formula  symmetry  case  method  calculated band gap [eV]  expt.
CuK3C4N4  R3c  -  M06-SX  5.88  -
AlNaCs2Cl6  Fm-3m  -  M08-SO  8.11  -
ordered Hf1.5Zr0.5Sn  P-4m2  -  HSE12s  0.00  -
Bi2Cs2O5  P1  -  DD-RSH-CAM  3.82  -
WLuN3  P2_1/m  -  DD-RSH-CAM  2.42  -
TiSi3C4  R3m  at 4 gigapascals  RS-DDH  1.80  -
wurtzite ZnTe  -  biaxial ε∥ = +1.2%, (0001) plane  GW (G₀W₀@r2SCAN)  2.44  ZnTe (P63mc): band gap = 2.3 eV (nanostructure, micro-photoluminescence of single nanowires at room temperature)
3R-WSe2  R3m  -  vdW-DF2  0.98  WSe2 (2H, P63/mmc): band gap = 1.3 eV (time-resolved ARPES)